Crystal & Space group & System & Theory & Result & experiment \\
\hline
SrHfO3 & Cmcm & - & optB86b-vdW & computed min. direct gap 4.018 eV & SrHfO3 (Pnma): band gap = 6.1 eV (film, spectroscopic ellipsometry) \\
CdTiN2 & R-3m, #166 & - & r²SCAN & computed min. direct gap 1.407 eV & - \\
tin(IV) sulfide & R-3m, #166 & -1.6% biaxial strain in the (0001) plane & HSE06+D3(BJ) & computed min. direct gap 2.556 eV; elastic strain energy 6.278 meV per atom; mean in-plane stress (negative in compression) -2.962 GPa & unstrained SnS2 (CdI2 type (C6), P-3m1): smallest direct gap = 2.88 eV (direct transition, optical absorption) \\
silver aluminum diselenide & P3m1, #156 & - & DD-RSH-CAM & computed min. direct gap 2.031 eV & AgAlSe2 (I-42d): band gap = 2.55 eV \\
GeSi3O8 & Pmmm, #47 & - & HSE & computed min. direct gap 6.220 eV & - \\
Zn2SnSiAs4 & I-42m, #121 & at 1 GPa & HSE & computed min. direct gap 0.804 eV & - \\
CsKAuP & P2_1/m, #11 & at 4 GPa & r²SCAN & computed min. direct gap 1.000 eV & - \\
MgZnO2 & P4/mmm, #123 & +1.5% uniaxial strain along [110] & r²SCAN+D3(BJ) & computed min. direct gap 3.625 eV & MgZnO2 (alloy, P63mc): band gap = 4.5 eV (film) \\